Calculated properties

crystal & space group & system & functional & remark & result & experiment \\
\hline
trigonal Ag2SrTe2 & P-3m1, No. 164 & - & vdW-DF3-opt2 & - & lowest optical phonon at the zone centre (negative if imaginary) 33.46 cm⁻¹ & - \\
BiSeBr & P21/m & - & HSE06+D3 & - & computed smallest direct gap 2.337 eV & BiSeBr (Pnma): smallest direct gap 1.54 eV (film, room-temperature photoluminescence peak) \\
monoclinic Al2InN6Sc2Y & Cm, No. 8 & - & LDA & doubtful: it includes the strain energy of another functional's geometry & formation energy -1.7 eV/atom & - \\
monoclinic Hf2Pt2S2SeTe5 & Cm, No. 8 & - & PBEsol & - & bulk modulus 43 GPa & - \\
rhombohedral CdHg2Te5Zn2 & R3m, No. 160 & - & r2SCAN & - & mean electron effective mass 0.04 m_e & - \\
triclinic BrCl5Li2Sn2 & P1, No. 1 & - & HSEsol & without LO-TO splitting & highest zone-center phonon frequency 303 cm-1 & - \\
trigonal Br2ClK3 & P-3m1, No. 164 & at 2 GPa & r2SCAN & - & lowest optical phonon at the zone centre (negative if imaginary) 71.05 cm⁻¹; mean electronic relative permittivity 2.491; long-wavelength refractive index (mean over directions) 1.578; birefringence (extraordinary less ordinary index) -0.002 & - \\
tetragonal AgO4VZn & I-4, No. 82 & +0.8% biaxial strain in the (100) plane & r2SCAN & - & lowest optical phonon at the zone centre (negative if imaginary) 63.20 cm⁻¹ & - \\
orthorhombic As3Ga5PSb & Imm2, No. 44 & - & PET-OMat-S (machine-learned potential) & without LO-TO splitting & highest zone-center phonon frequency 323 cm-1 & - \\
GeSn5C2 & P3m1 & - & HSE06 & - & volume 23 Å³/atom & - \\
2H-CuO2Y & P63/mmc, No. 194 & -1.6% uniaxial strain along [0001] & PET-OMat-S (machine-learned potential) & - & energy relative to the unstrained cell 2.671 meV/atom; uniaxial stress, positive in tension -3.373 GPa & - \\
rhombohedral Hg2Se4TeZn3 & R3m, No. 160 & +1% biaxial strain in the (0001) plane & SevenNet-l3i5+D3(BJ) (machine-learned potential) & - & energy relative to the unstrained cell 1.414 meV/atom; mean in-plane stress, positive in tension 0.847 GPa & - \\
trigonal BGa3N2P2 & P3m1, No. 156 & on the lattice of Al3BN2P2 & MACE-MPA-0 (machine-learned potential) & without LO-TO splitting & highest zone-center phonon frequency 548 cm-1 & - \\
MoSi2-type AlAu2 & - & +3% biaxial strain in the (110) plane, other dimensions held & r2SCAN & without LO-TO splitting & highest zone-center phonon frequency 183 cm-1 & - \\
orthorhombic C2HfLuSc & Imm2, No. 44 & - & rev-vdW-DF2 & - & volume 16 Å³/atom & - \\
chalcopyrite magnesium germanium arsenide & - & at 1.5 GPa & Hartree-Fock & - & lowest optical phonon at the zone centre (negative if imaginary) 103.2 cm⁻¹ & - \\
orthorhombic AuNi2Sn & Cmcm, No. 63 & - & MACE-MPA-0 (machine-learned potential) & - & lowest optical phonon at the zone centre (negative if imaginary) 48.65 cm⁻¹ & - \\
CaLa2CoNi & Pm & - & r2SCAN & - & density of states within about 0.4 eV of the Fermi level 0.915 states/eV per atom; highest zone-centre vibration of the computed cell 169.6 cm⁻¹; energy of mixing from CaLa2Ni2 and CaLa2Co2 in the Cmmm structure 12.79 meV/atom & - \\
trigonal Pb2SSe2Sn & P-3m1, No. 164 & - & MACE-MPA-0 (machine-learned potential) & - & elastic constant C44 33.14 GPa; Poisson's ratio (Hill average) 0.301; longitudinal speed of sound in a polycrystal 3.251 km/s; transverse speed of sound in a polycrystal 1.736 km/s; elastic Debye temperature 189.2 K & - \\
cubic CrGaMn2 & Fm-3m, No. 225 & +1.2% biaxial strain in the (001) plane & PET-OMat-S (machine-learned potential) & - & lowest optical phonon at the zone centre (negative if imaginary) 149.9 cm⁻¹ & - \\
tetragonal AgLa5 & P4/mmm, No. 123 & - & PBEsol & - & formation energy -0.1 eV/atom & - \\
tetragonal GeHf2 & I4/mcm, No. 140 & +3% uniaxial strain along [100] & HSE06 & doubtful & density of states within about 0.2 eV of the Fermi level 0.324 states/eV per atom & - \\
GaSb & R-3m & -1% uniaxial strain along [0001] & BEEF-vdW & - & density of states within about 0.2 eV of the Fermi level 0.051 states/eV per atom; energy relative to the unstrained cell 0.844 meV/atom; uniaxial stress, positive in tension -0.816 GPa & - \\
rhombohedral BrH6IS2 & R3m, No. 160 & - & rev-vdW-DF2 & - & elastic constant C44 10.89 GPa; highest zone-centre vibration of the computed cell 2148 cm⁻¹; energy of mixing from H3SBr and H3SI in the R3m structure 3.018 meV/atom; Poisson's ratio (Hill average) 0.268 & - \\